DFT results

- tetragonal CaAl2Se4 in I422, (100) surface, film 3.7 angstroms in thickness: HISS theoretical E_g^dir 4.218 eV
- NaAsS2 in C2/c, (001) surface, 11.0 Å film: HSE12 theoretical E_g^dir 2.204 eV; vs expt.: bulk NaAsS2 (P21/c): band gap = 2.23 eV
- monoclinic CuCdAlS3 in Cm, (010) surface, film 5.7 angstroms in thickness: HISS theoretical E_g^dir 2.838 eV
- trigonal SnGeSiO6 in P312: PBEsol theoretical E_g^dir 2.206 eV
- tetragonal Li2O in P42/mnm: r2SCAN theoretical E_g^dir 4.236 eV
- monoclinic TiGeO4 in P21/c, (001) surface, film 4.9 angstroms in thickness: HSE06 theoretical E_g^dir 4.159 eV
- trigonal RaCoO6At in P312, (11-20) surface, film 5.2 angstroms in thickness: HSE06 theoretical E_g^dir 2.529 eV
- orthorhombic RaAg2SnS4 in I222, (010) surface, film 7.2 angstroms in thickness: HSE12s theoretical E_g^dir 2.845 eV
- cubic Cs2GeBr6 in Fm-3m, (111) surface, film 12.3 angstroms in thickness: BLYP+D3(BJ) theoretical E_g^dir 1.157 eV
- Fr2AsOF5 in I4mm: HISS theoretical E_g^dir 6.206 eV
- RbSb in P212121: TM theoretical E_g^dir 0.678 eV; vs expt.: band gap = 0.88 eV
- BiSbSe2Te in P21/m, sheet, 2 layers: rVV10 theoretical E_g^dir 0.514 eV; vs expt.: bulk BiSbSe2Te (alloy, R-3m): band gap = 0.16 eV (300 K, onset of infrared transmittance)
- Ag2HgGeSe3Te in Cm, (010) surface, 8.4 Å film: MS0 theoretical E_g^dir 1.483 eV
- CsCNSe in Pnma: HSE06 theoretical E_g^dir 4.833 eV
- monoclinic ordered PdSe0.5S1.5 in Pc: HISS theoretical E_g^dir 2.008 eV
- orthorhombic BaZnSe2 in Pnma, (001) surface, film 15.2 angstroms in thickness: r2SCAN theoretical E_g^dir 2.024 eV
- Li2PtBr6 in P-31m, sheet, 2 layers: HSE12s theoretical E_g^dir 3.134 eV
- TiWO5 in Cm, (010) surface, 9.4 Å film: HISS theoretical E_g^dir 3.696 eV
- monoclinic Cs2CaCd2S4 in C2/m, (010) surface, film 4.2 angstroms in thickness: HSE12 theoretical E_g^dir 3.054 eV
- monoclinic K2HgSeTe in P21/m, (100) surface, film 15.9 angstroms in thickness: LDA theoretical E_g^dir 0.821 eV
- monoclinic CoSeBr in C2/m, ultrathin sheet, 4 ML: HISS theoretical E_g^dir 2.425 eV, hole effective mass (harmonic mean over directions) 2.169 m0
- orthorhombic MgCd2STe2 in Imm2, (010) surface, film 13.2 angstroms in thickness: r2SCAN theoretical E_g^dir 1.957 eV
- tetragonal InSb in P42/mnm, (100) surface, film 11.9 angstroms in thickness: GAM theoretical E_g^dir 0.530 eV; vs expt.: bulk InSb (zincblende, F-43m): band gap = 0.17 eV (300 K)
- rhombohedral FrLuSe2 in R-3m, (11-20) surface, film 10.3 angstroms in thickness: r2SCAN theoretical E_g^dir 2.101 eV
- orthorhombic MgInBr3 in Pnma, (010) surface, film 7.8 angstroms in thickness: HSE06 theoretical E_g^dir 4.060 eV
- monoclinic ordered In0.25Al0.75P in Cm, (010) surface, film 9.8 angstroms in thickness: LDA theoretical E_g^dir 1.825 eV
- orthorhombic Rb3TaSe2Po2 in Fmm2: HSE06 theoretical E_g^dir 2.152 eV, hole effective mass (harmonic mean over directions) 0.832 m0
- rhombohedral ordered PbSe0.4Te0.6 in R-3m, (11-20) surface, film 6.7 angstroms in thickness: HSE06 theoretical E_g^dir 0.799 eV
- trigonal Rb2NaRhCl6 in P-3m1: r2SCAN theoretical E_g^dir 2.139 eV
- Sn2Ge2S3Se5 in Pm, sheet, 1 layer: HSEsol theoretical E_g^dir 1.163 eV
- tetragonal ordered HgS0.5Se0.5 in I-42d, (110) surface, film 12.7 angstroms in thickness: HSE06 theoretical E_g^dir 1.063 eV
- monoclinic SrH2PbO2Br2 in Cm, (010) surface, film 10.1 angstroms in thickness: sX-LDA theoretical E_g^dir 3.868 eV